Calculated properties

PBE0@PBE run on monoclinic Hg3Bi2S2Cl8 (C2/m, monoclinic) finished: calculated electronic band gap = 4.74 eV; vs experiment: band gap 3.26 eV (optical measurement)
LDA run on rhombohedral GeSb2S2Te2 (R3m, rhombohedral), +3% biaxial strain in the (0001) plane, other dimensions held (remark: doubtful) finished: conduction-band effective mass = 0.33 m₀
PET-MAD-S 1.6+D3(BJ) (machine-learned potential) run on In2AlP2As (Cm), -2% uniaxial strain along [010] finished: volume = 24.1 Å3/atom
MACE-MPA-0 (machine-learned potential) run on tetragonal AgCuAl4 (I422, tetragonal) finished: volume = 16.4 Å3/atom
PBE run on orthorhombic Pb2ZrGeO6 (Amm2, orthorhombic), -2.4% biaxial strain in the (100) plane finished: calculated lowest direct band-gap energy E_dir = 2.274 eV
r2SCAN run on Cs2TaNbO6 (Pmm2), -2.4% biaxial strain in the (001) plane (remark: doubtful) finished: directionally averaged hole effective mass (harmonic mean) = 1.536 m₀
LDA (VWN) run on tetragonal Ru2Co2Cu3Al7 (P4mm, tetragonal), at 12 GPa (remark: doubtful) finished: maximum local spin moment = 0.000 Bohr magnetons
HSE06@PBE run on BaPbHf2O6 (P4/mmm), at 10 GPa finished: calculated electronic band gap = 5.04 eV
LDA run on β-quartz germanium dioxide (remark: doubtful: it includes the strain energy of another functional's geometry) finished: relative total energy (Fd-3m phase taken as zero) = -80.39 meV/atom
optB88-vdW run on cubic InAlC (F-43m, cubic) finished: E_form = 1.10 eV atom⁻¹
LAK run on rhodochrosite (manganese carbonate) finished: net magnetization = 0.00 μB per atom
PBE+U run on rhombohedral Sr3LuFeO6 (R-3c, rhombohedral) finished: volume = 14.5 Å3/atom
HSE06 run on PtPdSe2S2, freestanding sheet, -0.8% biaxial strain in its plane finished: calculated lowest direct band-gap energy E_dir = 2.350 eV
LAK run on trigonal W3MoCrN5 (P3m1, trigonal), +1% uniaxial strain along [0001] (remark: doubtful) finished: net magnetization = 0.20 μB per atom
PBEsol run on wurtzite beryllium oxide, +1% uniaxial strain along [11-20] finished: volume = 6.9 Å3/atom; vs experiment: unstrained BeO (P63mc): volume 6.90 Å³/atom (diffraction)
PBEsol run on tetragonal LuTaO4 (lutetium tantalate) (P-4m2, tetragonal), at 2.5 GPa finished: lattice parameter a = 3.517 angstrom, c-axis lattice parameter = 5.195 angstrom, density = 10.85 g/cc, average nearest-neighbour interatomic distance = 2.066 angstrom, Lu-site bond length averaged over the 8 nearest neighbours = 2.257 angstrom; vs experiment: LuTaO4 (phase not stated) at ambient pressure: density 9.75 g/cm³